Simulation summary

DFT (r2SCAN) gives trigonal LiRbGeF₆ (#149) an atomic volume of 15.3 Å³ per atom.

OFR2 predicts that orthorhombic RhSr₂PbO₅ (#71) (remark: doubtful: the average over energy may be far from the value at the Fermi level itself, and can even change the other way) has a DOS within ~0.2 eV of E_F of 0.385 states/eV per atom.

HSE12s gives rhombohedral AlCu₂Eu (#166) (remark: without LO-TO splitting) an ω_max(Γ) of 298 cm⁻¹.

BEEF-vdW gives Ti4C3O (R-3m) a DOS within ~0.2 eV of E_F of 0.383 states/eV per atom.

BEEF-vdW gives monoclinic Ag₂P₂O₇ (#12) (remark: doubtful: the gap is so narrow that the bands may be crossed or inverted) a computed minimum direct band gap of 0.269 eV.

hybrid DFT (HSE06) gives monoclinic CuZn₂Y₂ (#12) a DOS within ~0.2 eV of E_F of 0.506 states/eV per atom.

SCAN predicts that rhombohedral Al₅In₂P₃As₄ (#160) (at 1 GPa) has a reciprocal of the direction-averaged inverse hole effective mass of 0.275 m_0.

DFT (r2SCAN) gives Pt3In (I4/mmm) (+1.6% uniaxial strain along [110]) a computed bandgap of 0.00 eV. Experimentally, unstrained Pt3In (Cu3Au type, Pm-3m) has a band gap of 0 eV (a metal, no gap).

PET-OMat-S (machine-learned potential) predicts that NiPt6In (P4/mmm) has a minimum optical phonon frequency ω_min at the Γ point (imaginary modes negative) of 67.14 cm⁻¹.

DFT (LDA) gives Ti3MoN4 (R-3m) (+3% biaxial strain in the (0001) plane, other dimensions held) a DOS within ~0.2 eV of E_F of 0.522 states/eV per atom.

MACE-MPA-0 (machine-learned potential) gives monoclinic BiSc₃SeO₅ (#11) an E_f of -2.72 eV per atom.

LDA (VWN) predicts that monoclinic InAgCdMgS₄ (#8) (+1.8% shear strain between [001] and [010]) has a computed minimum direct band gap of 0.278 eV.

PET-OMat-S (machine-learned potential) gives MnP-type palladium monosilicide an atomic volume of 15.1 Å³ per atom. In experiments on it, the volume is 14.51 Å³/atom (diffraction).

DFT-PBEsol predicts that rhombohedral In₃SrBa₂Ge₃H₃ (#146) has a median ħω of optical transitions of 2.290 eV and a reciprocal of the direction-averaged inverse hole effective mass of 0.751 m_0.

SG4 gives Sc2InTe (P63/mmc) a computed bandgap of 0.00 eV.

PBEsol+DMFT gives FePd6Mn (P4/mmm) a largest persistent d-electron local moment in the paramagnet of 4.088 μ_B and a maximum equal-time d-shell moment of 4.170 μ_B.

LAK gives tetragonal Mo₄WSi₃ (#140) a computed bandgap of 0.00 eV.

SOGGA gives orthorhombic BiAlS (#36) (-1% biaxial strain in the (001) plane) an atomic volume of 26.0 Å³ per atom.

HSE06+BSE predicts that C2H9N4O4As (Cc) (on the lattice of C2H9N4O4P) has a binding energy of the lowest zero-momentum exciton of 2.536 eV, an energy of the lowest optically active exciton of 4.799 eV and an index of refraction n at a wavelength of 589 nm accounting for electron-hole attraction of 1.763.

DFT-PBEsol predicts that rhombohedral Mo₂Ti₂HfN₅ (#166) has an E_f of -1.25 eV per atom.

vdW-DF2 predicts that orthorhombic AgC₆F₅ ((pentafluorophenyl)silver(I)) (#63) (remark: doubtful: it includes the strain energy of another functional's geometry) has an E_f of -0.62 eV per atom.

MS-B86bl predicts that tetragonal SnCo₂Pd₅ (#139) has a net magnetic moment μ of 0.62 μB per atom.

PBEsol+U+SOC predicts that rhombohedral AlRh₃Gd₂ (#166) (at 5 GPa) has a computed bandgap of 0.00 eV.

MACE-MPA-0 (machine-learned potential) gives tetragonal Ga₂Co₄WMg (#123) a minimum optical phonon frequency ω_min at the Γ point (imaginary modes negative) of 77.35 cm⁻¹.

DFT-PBEsol predicts that rhombohedral MoMn₃O₆ (#148) has an E_f of -1.54 eV per atom.

PET-OMat-S+D3(BJ) (machine-learned potential) predicts that monoclinic AlGaY₂N₄ (#12) has a G_Hill of 75.45 GPa, an aggregate Young's modulus Y (VRH) of 198.8 GPa, a ν_VRH of 0.318, a longitudinal sound velocity v_l (polycrystalline) of 6.905 km s⁻¹, a transverse wave speed c_T in a polycrystalline solid of 3.569 km s⁻¹ and a Debye temperature Θ_D from the average sound velocity of 525.7 K.

EAM (force field) predicts that tetragonal AlAg₈ (#139) has a G_Hill of 29.87 GPa, an aggregate Young's modulus Y (VRH) of 81.49 GPa, a stiffness matrix element C11 of 151.5 GPa, a stiffness matrix element C12 of 60.10 GPa, a stiffness matrix element C13 of 88.83 GPa and a stiffness matrix element C33 of 121.7 GPa.

HSE12s predicts that trigonal MoMgF₆ (#163) (+1.6% biaxial strain in the (0001) plane) has a largest on-site spin moment of 1.317 μ_B.

DFT (r2SCAN) gives cubic Cu₂Nb (#227) a computed bandgap of 0.00 eV.

DFT (r2SCAN) predicts that tetragonal InCo₄Sc₅ (#123) (remark: doubtful) has a DOS within ~0.2 eV of E_F of 0.338 states/eV per atom and a spin polarization near the Fermi level of 17.53 %.

DFT-PBEsol gives monoclinic Ga₂Sr₃As₄ (#12) (+1% uniaxial strain along [010]) a DOS within ~0.2 eV of E_F of 0.111 states/eV per atom, an energy relative to the unstrained structure of 0.497 meV atom⁻¹ and a σ (uniaxial, tension positive) of 0.695 GPa.

hybrid DFT (HSE06) predicts that tetragonal HoSb₂O₄Cl (#123) has a computed bandgap of 1.71 eV.